Calculated properties

## GdSc0.875Al0.125O3 (Pnma, no. 62), statistically disordered mixed crystal
DFT-r2SCAN results
average volume per atom: 12 A^3/atom

## Ru0.5Ni0.5Al (Pm-3m, no. 221), statistically disordered mixed crystal
DFT-r2SCAN results
average volume per atom: 13 A^3/atom

## Mo6HoSe8 (R-3, no. 148)
DFT-r2SCAN results
average volume per atom: 20 A^3/atom

## In2V0.5Ti0.5O5 (Pnma, no. 62), statistically disordered mixed crystal
r2SCAN+U results
average volume per atom: 12 A^3/atom

## molybdite (MoO3)
r2SCAN+rVV10 results
average volume per atom: 12 A^3/atom
expt.: volume 12.69 Å³/atom (diffraction)

## LaRh0.25Ti0.75O3 (Pnma, no. 62), statistically disordered mixed crystal
r2SCAN+U results
average volume per atom: 13 A^3/atom

## Pd2YO4 (I41/a, no. 88)
DFT-r2SCAN results
average volume per atom: 12 A^3/atom

## CaRh1.5Cu0.5Si2 (I4/mmm, no. 139), statistically disordered mixed crystal
DFT-r2SCAN results
average volume per atom: 16 A^3/atom

## Gd0.5Ca0.5TiO3 (Pnma), random alloy
r2SCAN+U results
average volume per atom: 12 A^3/atom

## Ni5AlSe2 (I4/mmm)
r2SCAN+rVV10 results
average volume per atom: 14 A^3/atom

## CuAsS2 (Pnma, no. 62)
r2SCAN+rVV10 results
average volume per atom: 19 A^3/atom

## CuAlS1.792Te0.208 (I-42d, no. 122), statistically disordered mixed crystal
r2SCAN+rVV10 results
average volume per atom: 19 A^3/atom

## Td-NbIrTe4 (Pmn21)
r2SCAN+rVV10 results
average volume per atom: 27 A^3/atom

## Sc3Se4 (Cmmm, no. 65)
DFT-r2SCAN results
average volume per atom: 23 A^3/atom

## NiAsS (P213)
DFT-r2SCAN results
average volume per atom: 15 A^3/atom
expt.: volume 15.28 Å³/atom (diffraction)

## YV0.375Al0.625O3 (Pnma), random alloy
r2SCAN+U results
average volume per atom: 11 A^3/atom

## V0.5Hf0.5N (Fm-3m, no. 225), statistically disordered mixed crystal
DFT-r2SCAN results
average volume per atom: 11 A^3/atom

## SrMo0.75Ge0.25O3 (P4/mmm), random alloy
r2SCAN+U results
average volume per atom: 12 A^3/atom

## HgS0.743Te0.257 (F-43m, no. 216), statistically disordered mixed crystal
r2SCAN+rVV10 results
average volume per atom: 28 A^3/atom

## Ag3PO4 (P-43n)
DFT-r2SCAN results
average volume per atom: 14 A^3/atom
expt.: volume 13.68 Å³/atom (diffraction)

## Ba6SbTe2Br3 (C2/m, no. 12)
r2SCAN+rVV10 results
average volume per atom: 40 A^3/atom

## In0.65Y0.35TaO4 (P2/c, no. 13), statistically disordered mixed crystal
DFT-r2SCAN results
average volume per atom: 12 A^3/atom

## Sr0.5Ba0.5WO4 (I41/a), random alloy
DFT-r2SCAN results
average volume per atom: 16 A^3/atom

## Ti2Sr2Sb2OF2 (I4/mmm, no. 139)
DFT-r2SCAN results
average volume per atom: 20 A^3/atom